triclinic C₁₂H₄F₄Cl₂O₂ in P-1, No. 2
functional: DFT-LDA
mean atomic volume: 10.6 Å³ per atom

Ga3PAsSb in P3m1
functional: PET-OMat-S (machine-learned potential)
mean atomic volume: 24.8 Å³ per atom

orthorhombic Cu₇Pt₅ in Cmmm, No. 65
functional: HSE12s
computed VBM–CBM gap: 0.00 eV

Co3CuAl2 in P3m1
functional: MACE-MPA-0 (machine-learned potential)
elastic constant C44: 60.62 GPa
Poisson's ratio (Hill): 0.306
aggregate compressional wave velocity V_P: 5.779 km s⁻¹
transverse elastic wave velocity in the polycrystal: 3.058 km s⁻¹
elastic-constant Debye temperature T_D: 444.2 K

α-Ga2O3 in R-3c, +2.4% biaxial strain in the (10-10) plane
functional: HSE06 hybrid DFT
computed VBM–CBM gap: 4.19 eV
measured: unstrained Ga2O3 (α, corundum, R-3c): band gap = 5.1 eV

rhombohedral Nb₂Pb₂BaO₈ in R3m, No. 160
functional: DFT-LDA
computed VBM–CBM gap: 3.57 eV

monoclinic InAl₅P₂Bi₄ in Cm, No. 8
functional: PET-MAD-S 1.6 (machine-learned potential)
remark: without LO-TO splitting
top zone-centre optical mode: 385 1/cm

BaAgPO4 in P-421m
functional: B3LYP
onset energy of strong light absorption (abs. coeff. 10/μm): 6.596 eV
reflectivity at 589 nm: 5.807 %
real refractive index (589 nm): 1.635
k at 589 nm: 0.000
real refractive index (193 nm): 1.872
k at 193 nm: 0.102

orthorhombic Y₄La in Cmmm, No. 65
functional: PET-OMat-S (machine-learned potential)
mean atomic volume: 33.6 Å³ per atom

trigonal Zn₂BeMgTe₄ in P3m1, No. 156
functional: r2SCAN0
computed VBM–CBM gap: 3.60 eV

tetragonal Ni₂Fe₃ in P4/mmm, No. 123
functional: DFT-LDA
magnetization M: 1.60 μB/atom
measured: Fe0.6Ni0.4 (alloy, Fm-3m): saturation moment per atom = 1.673 μB (5 K, SQUID magnetometry)

tetragonal NiPt₂Co₃Pd₂ in I-4m2, No. 119, (100)-plane biaxial strain: +1.5%
functional: EAM (force field)
mean atomic volume: 13.0 Å³ per atom

cubic In₃Ba in Pm-3m, No. 221
functional: DFT-LDA
DOS within ~0.2 eV of E_F: 0.588 states/eV per atom
G_Hill: 24.79 GPa
isotropic Young's modulus in the Voigt–Reuss–Hill (VRH) scheme: 61.98 GPa
elastic constant C11: 68.42 GPa
elastic constant C12: 27.83 GPa
elastic constant C44: 28.33 GPa

rhombohedral In₂ZnGeO₆ in R3, No. 146, -0.8% uniaxial strain parallel to [0001]
functional: evGW0@r2SCAN
computed E_g (direct): 3.684 eV

Sc2Ga3 in Immm
functional: OFR2
DOS within ~0.2 eV of E_F: 0.699 states/eV per atom

orthorhombic Ni₅Co₃ in Pmm2, No. 25
functional: HSE06 hybrid DFT
magnetization M: 1.32 μB/atom

triclinic AlAu₇ in P-1, No. 2
functional: DFT (PBEsol)
DOS within ~0.2 eV of E_F: 0.273 states/eV per atom

chalcopyrite CuBS₂, (100)-plane biaxial strain: -1.6%
functional: DFT (PBEsol)
computed E_g (direct): 1.513 eV
measured: unstrained CuBS2 (I-42d): band gap = 3.61 eV (powder, UV-Vis diffuse reflectance)

Ba3Fe2GeO9 in P-3m1, on the lattice of Ba3Fe2SnO9
functional: HSE06 hybrid DFT
computed VBM–CBM gap: 0.00 eV

hexagonal Zr₂Hf₂C₂SeS in P-6m2, No. 187, ordered P-6m2 structure with 32% unlike-atom pairs
functional: r2SCAN-L
DOS within ~0.4 eV of E_F: 0.222 states/eV per atom

monoclinic AgCu₂ in C2/m, No. 12
functional: DFT (PBEsol)
E_f: 0.07 eV/atom

monoclinic Zn₄IrMn in C2/m, No. 12, +0.5% uniaxial strain parallel to [100]
functional: SevenNet-0 (machine-learned potential)
mean atomic volume: 13.7 Å³ per atom

tetragonal Al₃FeRu₄ in P4/mmm, No. 123, -0.75% uniaxial strain parallel to [001]
functional: PET-OMat-S (machine-learned potential)
energy relative to the unstrained structure: 0.451 meV atom⁻¹
σ_uniaxial (tensile > 0): -1.436 GPa

Mg3Zn3S2Se4 in P3m1
functional: HSE06 hybrid DFT
a-axis length: 4.052 Å
unit cell dimension c: 19.81 Å
crystal density: 3.828 g/cm^3
⟨d_NN⟩: 2.451 Å
minimum first-shell distance around S: 2.352 Å
distance from S to its farthest first-shell neighbor: 2.459 Å